Calculated properties

Sc₅Hf₂Ta₃Os₁₀ (space group I4/mmm) | r2SCAN | net magnetization 0.0 μB per atom
LiRh3Au4In8 (space group Pm-3m) | r2SCAN | net magnetization 0.0 μB per atom
Y₂BiInO₇ (space group P1̄) | r2SCAN | net magnetization 0.0 μB per atom
α-GaO(OH) (space group Pnma) | vdW-DF3-opt2 | net magnetization 0.0 μB per atom
CsSi₃P₃ (space group C2/m) | r2SCAN+rVV10 | net magnetization 0.0 μB per atom
Ca₂V₂O₇ (space group P4₁2₁2) | r2SCAN | net magnetization 0.0 μB per atom
ThRu (space group Cmcm) | r2SCAN | net magnetization 0.0 μB per atom
CaSc₄In₂S₈ (space group C2/m) | r2SCAN+rVV10 | net magnetization 0.0 μB per atom
Ti₂Ni₃Pd₃ (space group P3m1) | r2SCAN | net magnetization 0.0 μB per atom
Ta₆PdBi (space group Cmcm) | PBEsol | net magnetization 0.0 μB per atom
Nb₁₀Co₂Pt₃ (space group Pnnm) | r2SCAN | net magnetization 0.0 μB per atom
Cs₂SnF₄ (space group Pnma) | r2SCAN | net magnetization 0.0 μB per atom
DyMgNi₄ (space group F4̄3m) | r2SCAN (remark: 4f moments left out; the magnetic order is undecided) | net magnetization 0.0 μB per atom
Li₂NiMn₃O₈ (space group P4₃32) | r2SCAN | net magnetization 0.5 μB per atom [measured: saturation moment per atom = 0.4571 μB (cation-ordered cubic spinel, powder, 2 K, VSM magnetization isotherm)]
Sr₆Ce₂O₉ (space group C2/m) | r2SCAN (remark: the magnetic order is undecided) | net magnetization 0.1 μB per atom
UPt₆Ga (space group P4/mmm) | r2SCAN | net magnetization 0.0 μB per atom
β-Ag₂MoO₄ | HSEsol | net magnetization 0.0 μB per atom
Fe₃Co₄Zn (space group Im3̄m) | r2SCAN | net magnetization 1.9 μB per atom
1T-PdTe₂ | r2SCAN+rVV10 | net magnetization 0.0 μB per atom
AcNiAl (space group P4/nmm) | r2SCAN | net magnetization 0.0 μB per atom
Th₂SiTe₂ (space group P3̄m1) | r2SCAN+D4 | net magnetization 0.0 μB per atom
BaCd₃Al₂Si₂O₁₀F₂ (space group C2) | r2SCAN | net magnetization 0.0 μB per atom
KBaTaNb4O9 (space group P4mm) | r2SCAN | net magnetization 0.0 μB per atom
Ta3Fe4AlSb2 (space group Imm2) | r2SCAN | net magnetization 0.0 μB per atom